Computed values

Q: What does r²SCAN+U give for NiMn₂WO₆ (R3, rhombohedral)?
A: The magnetic moment is 0.00 μB per atom.

Q: What does r²SCAN give for NbCrSn₄(111) (F222, orthorhombic)?
A: The surface energy is 0.89 J m-2.

Task: estimate the r²SCAN result for Co₂B (Cmcm, orthorhombic).
Answer: shear modulus of elasticity 113 GPa and modulus of elasticity 294 GPa

Q: What does r²SCAN+rVV10 give for V₃Te₂Se (Pbcm, orthorhombic)?
A: The magnetic moment is 0.00 μB per atom.

Task: estimate the a learned potential, harmonic, on a structure that the potential relaxed and DFT didn't result for KFeO₂ (Pna2₁, orthorhombic).
Answer: lowest Γ-point optical phonon frequency from a machine-learned potential (negative if imaginary) 67 cm⁻¹, MLIP highest zone-center phonon frequency without the non-analytical correction 775 cm⁻¹, phonon ω_min over cell-doubling q (ML potential, < 0 if imaginary) 21 cm⁻¹, most negative phonon frequency (MLIP, 0 if no imaginary modes) 0 cm⁻¹, highest phonon wavenumber calculated with a machine-learning force field 775 cm⁻¹ and average vibrational frequency calculated with a machine-learned force field 297 cm⁻¹

Task: estimate the r²SCAN result for LiFeAs (P4/nmm, tetragonal).
Answer: cell volume per atom 15.7 Å^3/atom
In experiments on LiFeAs (P4/nmm), the volume is 14.94 Å³/atom (100 K, diffraction).

Task: estimate the r²SCAN result for ZnAlN (R3m, rhombohedral).
Answer: cell volume per atom 12.6 Å^3/atom

Task: estimate the r²SCAN+rVV10 result for Ag5S3 (P21/m) (no spin).
Answer: cell volume per atom 22.1 Å^3/atom

Task: estimate the r²SCAN+rVV10 result for BiCuO2 (R-3m).
Answer: magnetic moment 0.00 μB per atom

Q: What does HSE give for BaSnRuO5 (Pbam)?
A: The computed band gap is 1.95 eV.

Q: What does r²SCAN+DMFT at 600 K with a fixed double counting give for LiSr3Ni2N3 (Cccm) (double counting: fixed, bands: r2scan, kelvin: 600)?
A: The magnetic-ion contribution to the states at the poorer edge of the DMFT gap (0 if there is no gap or a wide band sets it) is 0.00 %.

Task: estimate the r²SCAN result for LiAg₂F₆ (P321, trigonal).
Answer: formation energy per atom -1.67 eV atom⁻¹